DFT results

| Compound | Space group | Case | Method | Remark | Result | measured |
|---|---|---|---|---|---|---|
| Co2Pt5Cu | No. 139 | neutral v_Co | r2SCAN | - | vacancy-induced change in total magnetic moment -2.22 Bohr magnetons | - |
| Ge3SbTe2 | No. 156 | - | r2SCAN | - | E_form 0.06 eV/atom | - |
| MgPtAu4Sc2O8 | No. 12 | - | r2SCAN | - | volume 13.3 Å^3/atom | - |
| rock-salt CaTe | Fm-3m | - | r2SCAN+rVV10 | - | volume 32.0 Å^3/atom | volume 31.93 Å³/atom (diffraction) |
| Sr3NTe | Cmcm | (110) surface | r2SCAN | perhaps lowered by a distortion | E_surf 0.38 J/m2 | - |
| CoAs2 | Fm-3m | - | r2SCAN | - | net magnetization 0.11 μB per atom | - |
| LiSrGaN2 | P-1 | - | r2SCAN | - | calculated VBM–CBM gap 2.28 eV | - |
| Zr2CO | No. 227 | face: (1 1 1) | r2SCAN | - | γ_(111) for the most stable termination 1.56 J/m2; work function Φ of the (111) surface (lowest-energy termination) 4.52 eV | - |
| FeCoB | No. 46 | - | r2SCAN | - | bulk modulus B0 259 GPa | - |
| (10-11) Pt6Sb surface | No. 176 | - | r2SCAN | - | E_surf 0.88 J/m2 | - |
| HfSn2F8 | No. 12 | - | r2SCAN+rVV10 | - | crystallographic density Dx 5.15 g/cm³; energy relative to the most stable decomposition products 44 meV/atom; cohesion energy 5.05 eV/atom | - |
| AgAlSi2As4 | I-4 | - | r2SCAN | - | bulk modulus B0 76 GPa | - |
| tetragonal YC2 | I4/mmm | - | r2SCAN+rVV10 | - | bulk modulus B0 123 GPa | - |
| Ti2Pt3AuAl14 | P4mm | interstitial He | r2SCAN | - | M_tot(host cell + one He atom) − M_tot(host cell) 0.00 Bohr magnetons | - |
| CuAg5 | No. 129 | - | r2SCAN | - | net magnetization 0.00 μB per atom | - |
| HfTi4N | C2/c | - | r2SCAN | - | crystallographic density Dx 6.72 g/cm³; energy relative to the most stable decomposition products 50 meV/atom; cohesion energy 5.68 eV/atom; electronic DOS g(EF) 0.60 per eV per atom | - |
| BaZr4Tc2RuSn | P4/nmm | - | r2SCAN | - | E_form -0.55 eV/atom | - |
| Na3OI | Pm-3m | - | r2SCAN | - | bulk modulus B0 34 GPa | - |
| (11-1) La2Ru2Sn surface | No. 15 | - | r2SCAN | on (11−1), next to La and Ru | r2SCAN N2* dissociation barrier 1.46 eV; dissociative chemisorption energy of N2 with fragments on neighbouring sites at the r²SCAN level -2.42 eV | - |
| La9Ta2PoO21 | No. 1 | - | r2SCANh | - | net magnetization 0.00 μB per atom | - |
| (100) Ni4Al3Si surface | No. 4 | - | the study of adsorption in BEEF-vdW (on RPBE's structures) | - | BEEF-vdW ensemble spread in ΔE_ads(OH) 0.21 eV; Bayesian error estimate σ for the adsorption energy of chlorine (BEEF-vdW) 0.14 eV; BEEF-vdW ensemble spread of the difference between the Cl* and OH* binding energies 0.09 eV | - |
| Ir6Pt2B8IBr2 | No. 2 | - | r2SCAN | - | volume 19.5 Å^3/atom | - |
| MnFe2Ge2 | No. 51 | - | r2SCAN | - | largest atomic magnetic moment 3.51 Bohr magnetons; magnetisation μ0M 0.00 T; magnitude of the spin polarisation P at the Fermi energy 0.00 %; ferromagnetic stabilization energy relative to the lowest competing magnetic order -28 meV per magnetic atom | - |
| (VO)2(SO4)2·H2O | P-1 | (-111) surface | r2SCAN+U+rVV10 | perhaps lowered by a distortion | E_surf 0.38 J/m2 | - |